Calculated properties

rev-vdW-DF2 gives a 2D sheet of 2H-MoTe2 in P6_3/mmc (3-layer slab) a CBM depth below vacuum of 4.16 eV. In experiments on MoTe2 (P63/mmc), the electron affinity is 4.14 eV (film, 5.6 nm, UPS valence edge combined with the Tauc gap). PBE+D3(BJ) gives a 2D sheet of BiSb3S3Te3 in Cm (1L nanosheet) (remark: doubtful) a CBM depth below vacuum of 4.60 eV. DFT-PBEsol gives the ordered CaSe0.5Te0.5(11-20) surface in R3m (7.1 Å slab) a CBM depth below vacuum of 2.71 eV. DFT (LDA) gives the BiSb3Se2Te4(010) surface in Cm (8.4 Å slab) a CBM depth below vacuum of 4.38 eV. DFT-PBE predicts that a neutral Cl vacancy in a sheet of CdCl2 (36-atom cell) (remark: doubtful) has a CBM depth below vacuum of 4.91 eV. PW91 gives a slab model of the (001) surface of Sc2InN3 (≈10-Å-thick layer, film plane {110} in the underlying cubic frame, outermost Sc exchanged for Y) a CBM depth below vacuum of 2.37 eV. HSE06@PBE predicts that the (0001) surface of alpha-quartz SiO2 in P3221 (10.9 Å film) has a CBM depth below vacuum of 4.07 eV. In the lab, SiO2 (amorphous) shows an electron affinity of 0.9 eV (300 K, approximate). PBE+D3 predicts that a 2D sheet of CuTe2Cl in P2_1/c (1L nanosheet) has a CBM depth below vacuum of 4.00 eV.